Janus PtSSe [P3m1], sheet, 1 layer by GGA-PBEsol (remark: doubtful) => E_vac − E_VBM 6.15 eV
ordered MoS1.75Se0.25 [Cm, no. 8] by PBE+D3(BJ) => formation energy from the elements -0.97 eV atom⁻¹
tetragonal SnO, isolated sheet, thickness of 2 layers by PBE+D3(BJ) => nearest-neighbor distance averaged over all atoms 2.248 angstrom, vertical distance between the top and bottom atoms 7.159 angstrom, mean interlayer distance 4.812 angstrom
AlN [Fm-3m], (001) surface, 8.1 Å film by PBE0@PBE => computed direct band gap 5.116 eV [experiment: AlN (F-43m): smallest direct gap = 5.93 eV (film, spectroscopic ellipsometry)]
SnSe2 [P6222, no. 180], (10-11) slab, 10.1 Å thick film by r²SCAN+D3(BJ) (remark: doubtful: it includes the strain energy of another functional's geometry) => surface energy σ 0.04 J m-2
KHg2, slab model of the (110) surface, thickness ≈ 9 Å by r²SCAN => computed band gap 0.00 eV
ordered Sn0.5Ge0.25Si0.25 [P3m1, no. 156] by GGA-PBEsol => bulk modulus B 53 GPa
Ti6V3WSi6 [P312, no. 149] by optB88-vdW (remark: doubtful: the average over energy may be far from the value at the Fermi level itself, and can even change the other way) => density of states N(E) averaged over approximately EF ± 0.4 eV 0.710 states/eV per atom
Na2S [Pnma, no. 62], (001) slab, 4.2 Å thick film by RPBE => conduction band minimum below the vacuum level 1.39 eV
ordered W0.5Mo0.5SSe [Pm, no. 6], isolated sheet, 1 ML by PBE0@PBE => computed direct band gap 2.934 eV [experiment: W0.5Mo0.5SSe (alloy, P63/mmc): optical gap = 1.74 eV (nanostructure, UV-Vis absorbance)]
ordered InP0.75Sb0.25 [Amm2, no. 38], neutral In-site vacancy (next to 3 P and 1 Sb), 32-atom supercell by GGA-PBEsol => average nearest-neighbor outward relaxation at the defect site -0.638 angstrom, largest displacement of a host atom 2.267 angstrom
BiSbSeTe2 [C2/m], sheet, 1 layer by PBE+D3(BJ) => energy of cleavage 0.43 J m-2
Pb2AlTaO6 [Fm-3m] by r²SCAN => hole effective mass mh* harmonically averaged over directions 0.465 m_e, polycrystalline shear modulus in the Voigt-Reuss-Hill approximation 100.6 GPa, aggregate Young's modulus Y (VRH) 256.9 GPa, elastic constant C11 296.5 GPa, elastic constant C12 139.4 GPa, elastic constant C44 118.7 GPa
PbHgTe2 [R3m, no. 160], isolated sheet, 1 ML by PET-OMat-S+D3(BJ) (machine-learned potential) => energy of cleavage 0.35 J m-2
Y2TaNbO8 [C2], Br substituting for O (site 1 of 4), 1 in 16 by r²SCAN (remark: doubtful) => highest spin magnetic moment among all atomic sites 0.366 Bohr magnetons
Ge2Sc2Se5 [P-3m1, no. 164], isolated sheet, 1 ML by rev-vdW-DF2 => conduction band minimum below the vacuum level 5.09 eV